Simulation summary

Compound  Space group  Case  experiment  Functional  Result
tetragonal potassium copper sulfide (KCu₄S₃)  P4/mmm, #123  -  -  SCAN  mean density of states in a window of roughly ±0.2 eV centred on E_F 0.433 states/eV per atom
SnReS2Se2  P3m1  -  -  rev-vdW-DF2  mean density of states in a window of roughly ±0.2 eV centred on E_F 0.445 states/eV per atom; spin polarisation of the electronic states near the Fermi level 52.11 %; largest atomic spin magnetic moment 0.830 μ_B
trigonal tin silicide (SnSi₃)  P3m1, #156  cell parameters taken from GeSi₃  -  SCAN  mean density of states in a window of roughly ±0.2 eV centred on E_F 0.064 states/eV per atom
orthorhombic hafnium zirconium nitride (HfZrN₂)  Pmma, #51  (010) plane strained biaxially by -2.4%  -  PBE  mean density of states in a window of roughly ±0.2 eV centred on E_F 0.242 states/eV per atom; E(ε) − E(0) 25.40 meV/atom; half-trace of the in-plane stress tensor (compression negative) -14.55 GPa
tetragonal Ti-Co-Ga compound TiCo₂Ga  P4/mmm, #123  -  -  PBE  mean density of states in a window of roughly ±0.2 eV centred on E_F 0.697 states/eV per atom; average band velocity magnitude at E_F 2.709 10⁵ m/s
rhombohedral silver iodide (Ag₂I₃)  R3̄c, #167  at 3 GPa  -  r2SCAN  mean density of states in a window of roughly ±0.2 eV centred on E_F 0.951 states/eV per atom
Co5Ni2Cu  P3m1  -  -  PBE  mean density of states in a window of roughly ±0.2 eV centred on E_F 0.952 states/eV per atom; spin polarisation of the electronic states near the Fermi level -66.83 %; largest atomic spin magnetic moment 1.698 μ_B
trigonal tantalum molybdenum nitride (TaMoN)  P3m1, #156  cell parameters taken from HfMoN  -  PW91  mean density of states in a window of roughly ±0.2 eV centred on E_F 0.670 states/eV per atom; average band velocity magnitude at E_F 5.054 10⁵ m/s
Nb3Sn  Pm-3m  -1% biaxial strain in the (111) plane  -  PW91  mean density of states in a window of roughly ±0.2 eV centred on E_F 1.023 states/eV per atom; E(ε) − E(0) 3.266 meV/atom; half-trace of the in-plane stress tensor (compression negative) -3.105 GPa
PdNiGe2  P21/m  -  -  PBE  mean density of states in a window of roughly ±0.2 eV centred on E_F 0.351 states/eV per atom
hexagonal ReSbBr  P6̄m2, #187  -  -  r2SCAN  mean density of states in a window of roughly ±0.2 eV centred on E_F 0.717 states/eV per atom; spin polarisation of the electronic states near the Fermi level 62.33 %; largest atomic spin magnetic moment 2.538 μ_B
CrMnP2  Pnnm  -  -  LDA  mean density of states in a window of roughly ±0.2 eV centred on E_F 0.688 states/eV per atom; spin polarisation of the electronic states near the Fermi level 6.19 %; largest atomic spin magnetic moment 0.479 μ_B
trigonal iron bromide (FeBr₂)  P3̄m1, #164  cell parameters taken from FeCl₂  unstrained FeBr2 (CdI2-type, P-3m1): ordered moment 4.4 μB (for Fe)  rev-vdW-DF2  mean density of states in a window of roughly ±0.2 eV centred on E_F 0.708 states/eV per atom; average band velocity magnitude at E_F 1.586 10⁵ m/s; spin polarisation of the electronic states near the Fermi level -99.01 %; largest atomic spin magnetic moment 3.399 μ_B
trigonal MoSiC₂  P3m1, #156  under uniaxial strain of -1.5% in the [0001] direction  -  r2SCAN  mean density of states in a window of roughly ±0.2 eV centred on E_F 0.303 states/eV per atom; average band velocity magnitude at E_F 3.467 10⁵ m/s; E(ε) − E(0) 3.430 meV/atom; stress along the uniaxial loading direction (positive for tension) -6.283 GPa
orthorhombic Ag-Ga-Al compound Ag₂GaAl₃  Pmmm, #47  at 3 GPa  -  SCAN  mean density of states in a window of roughly ±0.2 eV centred on E_F 0.367 states/eV per atom
rhombohedral bismuth ruthenium oxide (BiRuO₃)  R3c, #161  under uniaxial strain of -3% in the [0001] direction  -  PBEsol  mean density of states in a window of roughly ±0.2 eV centred on E_F 0.580 states/eV per atom; E(ε) − E(0) 6.344 meV/atom; stress along the uniaxial loading direction (positive for tension) -5.845 GPa
SnGeSe4  Cmmm  -  -  r2SCAN  mean density of states in a window of roughly ±0.2 eV centred on E_F 0.276 states/eV per atom
NbWMoSi6  Fmm2  +1.6% biaxial strain in the (001) plane, other dimensions held  -  PBEsol  mean density of states in a window of roughly ±0.2 eV centred on E_F 0.304 states/eV per atom; E(ε) − E(0) 11.59 meV/atom; half-trace of the in-plane stress tensor (compression negative) 8.291 GPa
monoclinic Ag-Cu-Sn compound Ag₃Cu₃Sn₂  Pm, #6  +3% [010]/[100] shear strain  -  PW91  mean density of states in a window of roughly ±0.2 eV centred on E_F 0.285 states/eV per atom
Hf2Ni2Al  P4/mbm  +1.6% biaxial strain in the (001) plane, other dimensions held  -  PBEsol  mean density of states in a window of roughly ±0.2 eV centred on E_F 0.635 states/eV per atom
tetragonal tantalum niobium nitride (TaNbN₂)  P4/mmm, #123  -  -  TPSS  mean density of states in a window of roughly ±0.2 eV centred on E_F 0.388 states/eV per atom; average band velocity magnitude at E_F 8.811 10⁵ m/s
monoclinic Ga₂Al₂N₃Sb  Pm, #6  (001) plane strained biaxially by -2.25%  -  PBEsol+D3  mean density of states in a window of roughly ±0.2 eV centred on E_F 0.086 states/eV per atom
trigonal TaV₄CN₄  P3m1, #156  -  -  PBE  mean density of states in a window of roughly ±0.2 eV centred on E_F 0.427 states/eV per atom
orthorhombic vanadium silicide (VSi)  Cmmm, #65  -  -  PBEsol  mean density of states in a window of roughly ±0.2 eV centred on E_F 0.714 states/eV per atom; average band velocity magnitude at E_F 4.483 10⁵ m/s